Computed values

Co9AgCu2 (P-1), P-1 ordered phase, 50% dissimilar pairs by r2SCAN meta-GGA (remark: doubtful: it includes the strain energy of another functional's geometry) -> relative energy vs. C2/m ordering 1.118 meV atom⁻¹
C4H12I4N2 (P-1) by r2SCAN meta-GGA (remark: without LO-TO splitting) -> highest-frequency Γ mode without LO–TO splitting 3237 1/cm
stannite Cu2HgSnTe4 by r2SCAN meta-GGA -> a-axis lattice constant 6.260 Å, unit-cell edge length c 12.37 Å, ρ 6.557 g cm⁻³, nearest-neighbor distance averaged over all atoms 2.644 Å, minimum distance from Sn to its nearest neighbors 2.810 Å, longest Sn–neighbour distance in the first coordination sphere 2.810 Å; vs observed: a = 6.191 Å (tetragonal), density 6.76 g/cm³ (stannite, 300 K, X-ray)
La2Zr2O7 (C2/m), (001)-plane biaxial strain: -1.5% by DFT (PBEsol) -> cell volume per atom 17.7 Å3/atom; vs observed: unstrained La2Zr2O7 (Fd-3m): volume 14.26 Å³/atom (diffraction)